DFT results

Q: What does r2SCAN meta-GGA give for LaMgRu2Ge2 in P4mm?
A: The wavelength of the reflectance dip is 630 nm and the reflectivity at the bottom of the spectral dip is 47 %.

Task: estimate the HSE06 hybrid DFT result for C$_{10}$H$_{13}$ClN$_{4}$O in Cc.
Answer: computed direct gap E$_{g}$^dir 4.06 eV and computed band gap including spin-orbit coupling 4.02 eV

Task: estimate the r2SCAN meta-GGA result for PdSnF$_{6}$ in R$\bar{3}$.
Answer: net spin moment 0.00 μ_B/atom

Q: What does r2SCAN shifted to the HSE06 gap give for CsNa$_{2}$LiH$_{4}$ in Cmcm?
A: The zero-frequency electronic refractive index is 1.71, the ε$_{∞}$ is 2.91, the real part of the complex refractive index at 589 nm is 1.76, the long-wavelength birefringence is 0.028, the refractive-index anisotropy at 589 nm is 0.032 and the Abbe's number is 19.

Task: estimate the r2SCAN meta-GGA result for Au$_{2}$AgIn in Pmmn.
Answer: shear modulus G 19.7 GPa, modulus of elasticity in tension 55.7 GPa, Poisson's ratio 0.42, crystal density 13.9 g cm⁻³, bulk modulus 110 GPa and universal anisotropic index 2.4

Q: What does r2SCAN+rVV10 give for Rb$_{3}$Ag$_{2}$NpBr$_{9}$ in P$\bar{3}$m1?
A: The effective hole mass parallel to the ab plane is 1.8 m0 and the hole eff. mass (c direction) is 3.9 m0.

Q: What does r2SCAN meta-GGA give for HfZrRu$_{2}$ in P4/mmm?
A: The ρ × λ (worst axis) is 20.2 ×10⁻¹⁶ Ω m².

Experimentally, AgBiO3 (R-3) has a volume of 14.81 Å³/atom (diffraction).
Task: estimate the r2SCAN meta-GGA result for AgBiO3 in C2/m.
Answer: average volume per atom 15.3 A^3/atom